DFT results

Compound	Symmetry	System	experiment	Method	Remark	Result
AgNaIn2Te4	Amm2	-	-	r²SCAN	doubtful: it includes the strain energy of another functional's geometry	energy relative to the I4̄2m ordering 5.933 meV/atom
BaSrTl₄O₄	P2/m	-	-	rVV10	-	calculated Eg^dir 1.421 eV
Mg₂CdHg₃O₆	C2/m	-	-	PBEsol	-	me* 0.42 m0
B2 PdAl	-	-	-	MS-PBEl	-	calculated band-gap energy 0.00 eV
CsInSnF₆	P312	-	-	r2SCAN+D3(BJ)	-	calculated band-gap energy 3.99 eV
Ga₂Al₄N₃As₃	P3m1	+1.6% strain applied along the [11̄00] axis	-	PBEsol	-	lattice parameter along the a axis 3.582 Å; c-axis lattice parameter 17.79 Å; volumetric mass density 4.368 g/cm3; mean nearest-neighbour distance 2.081 Å; shortest As nearest-neighbour distance 2.327 Å; maximum distance from As to its first-shell neighbors 2.466 Å
Mo₂Cr₃C₂	C2/m	+2.4% strain applied along the [100] axis	-	r²SCAN	-	calculated band-gap energy 0.00 eV
ordered MgSe₀.₁₂₅Te₀.₈₇₅	Pmm2	-	-	LDA	doubtful: it includes the strain energy of another functional's geometry	E_f -0.88 eV atom⁻¹
MgZn₅S₄Te₂	R3	-	-	HSE06	-	absorption edge at α = 10 μm⁻¹ 4.092 eV; reflectivity R(λ = 589 nm) 17.68 %; RI at 589 nm 2.451; extinction coefficient at 589 nm 0.000; RI at 193 nm 2.774; extinction coefficient at 193 nm 1.778
Ta₄Os₂NiPdSn₄	I4̄	-1.5% equibiaxial strain in (001)	-	r2SCAN+rVV10	-	calculated band-gap energy 0.65 eV
Ca5P8	C2/m	-1% biaxial strain in the (001) plane	-	PBEsol	-	orientationally averaged effective hole mass (harmonic average) 0.516 m0; strain-induced change in total energy 1.748 meV/atom; average in-plane stress (σxx + σyy)/2 (tensile > 0) -1.230 GPa
Ca₂SiTe₄	Imma	Imma-type order, 46% pairs of dissimilar atoms	-	LDA	doubtful: it includes the strain energy of another functional's geometry	E_f -0.73 eV atom⁻¹
Li₂CuPS₄	I4̄2m	-	-	PBEsol	-	calculated Eg^dir 1.687 eV
SrAg₃Al₂	P6/mmm	-1.5% strain applied along the [0001] axis	-	r²SCAN	-	density of states N(E) averaged over approximately EF ± 0.2 eV 0.468 states/eV per atom; uniaxial stress σ (positive in tension) -1.617 GPa
SbGaF₆	R3̄	-	-	SevenNet-l3i5 (machine-learned potential)	-	lowest optical-branch frequency at the BZ center (negative for an imaginary mode) 91.94 cm-1
Ga₃Al₂P₄As	R3m	in the unit cell of In₃Al₂P₄As	-	r²SCAN	-	mean nearest-neighbour distance 2.489 Å; average of the 4 shortest interatomic distances from the Ga site 2.508 Å
COTe	R3m	-	-	HSE06+D3	-	volume 30.2 Å3/atom
HfW₂O₈	P3̄m1	+1% equibiaxial strain in (0001)	-	rev-vdW-DF2	-	calculated Eg^dir 3.688 eV
Sr₂Ni₆Sn	C2/m	-1% strain applied along the [100] axis	-	r²SCAN	-	lattice parameter along the a axis 9.452 Å; length of lattice vector b 5.545 Å; c-axis lattice parameter 5.916 Å; volumetric mass density 7.139 g/cm3; mean nearest-neighbour distance 2.519 Å; shortest Ni nearest-neighbour distance 2.356 Å
NiAu₃	I4/mmm	-	-	revTPSS	-	average vF 5.176 10⁵ m/s
ReSSe	R3m	-	-	r2SCAN+rVV10	doubtful: it relaxed to a cell whose proportions differ from the given one's by over 8%	volume 19.6 Å3/atom
PtAl2	I4/mmm	-	PtAl2 (Fm-3m): volume 17.20 Å³/atom (diffraction)	PBEsol	-	volume 14.9 Å3/atom
C₁₈H₁₀Te₂	P2₁/c	-	-	r2SCAN+D4	without LO-TO splitting	highest phonon wavenumber at q = 0 (without LO–TO splitting) 3203 cm-1
MgWN₂	P6₃/mmc	-	-	HSE06	-	θD^el 717.4 K